Computed values

Within BLYP, Cu1 Pt5 [Cmmm] is found to have a volume of 16.0 Å³ per atom.
Within TASK, B1 Cu1 S1 Se1 [I2$_1$2$_1$2$_1$] is found to have a computed band gap of 2.11 eV.
Within HSE06+D3(BJ), Br5 H2 In1 [P1] is found to have a highest zone-center phonon frequency of the computed cell of 2438 cm-1.
Within DFT (r2SCAN), chalcopyrite AgAlS$_2$ is found to have a volume of 21.2 Å³ per atom. In the lab, it shows a volume of 20.80 Å³/atom (diffraction).
Within optB88-vdW, C3 Ti2 W1 [Cm] (constrained to the WMo$_2$C$_3$ lattice) is found to have a DOS within ~0.2 eV of E$_F$ of 0.626 states/eV per atom.
Within DFT (r2SCAN), scheelite-type CaWO$_4$ is found to have an incompressibility of 85 GPa. In the lab, CaWO4 (I41/a) shows a bulk modulus of 80.54 GPa (tetragonal, 293 K, Hill average of measured adiabatic single-crystal elastic constants).
Within DFT (PBEsol), Ge3 Mo1 Si1 Ti1 [C2] is found to have a lowest optical phonon frequency at Γ (imaginary shown as negative) of 115.0 cm-1.
Pb1 Se4 Sn3 [Cmmm] was studied in DFT (r2SCAN), where its ΔH$_f$ equals -0.47 eV/atom.
MgCdZn2Te2S2 [P2] was studied in r2SCAN+D3(BJ), where its static dielectric constant equals 9.3.
Within HSE03, Al2 Cu1 Rh1 [P4/mmm] (remark: without LO-TO splitting) is found to have a top zone-centre optical mode of 325 cm-1.
Within GFN1-xTB (tight binding), Ru (-1.5% uniaxial deformation along [11$\bar{2}$0]) is found to have a total energy per atom referenced to zero strain of 3.954 meV/atom and a longitudinal stress in uniaxial tension (+) or compression (−) of -6.222 GPa.
Ag1 Al6 Mg1 Zn4 [C2/m] was studied in DFT (r2SCAN), where its ΔH$_f$ equals 0.04 eV/atom.
S2 Se4 Sn2 Ti1 [P$\bar{3}$m1] was studied in hybrid DFT (HSE06), where its computed band gap equals 0.76 eV.
Within PBEsol+DMFT, pyrochlore Lu2V2O7 [Fd-3m] (at 12 GPa) is found to have a largest lasting magnetic moment of any d shell in the paramagnetic regime of 0.978 Bohr magnetons and a largest instantaneous d-shell magnetic moment of 1.527 Bohr magnetons.
Within hybrid DFT (HSE06), Al1 Ga2 N4 Y1 [Pmm2] (constrained to the ScGa$_2$AlN$_4$ lattice) is found to have a computed band gap of 3.16 eV.
Ge7 Si1 [P$\bar{4}$m2] (-2% uniaxial deformation along [110]) was studied in hybrid DFT (HSE06), where its computed E$_g$ (direct) equals 1.045 eV, its total energy per atom referenced to zero strain equals 3.062 meV/atom and its longitudinal stress in uniaxial tension (+) or compression (−) equals -2.148 GPa.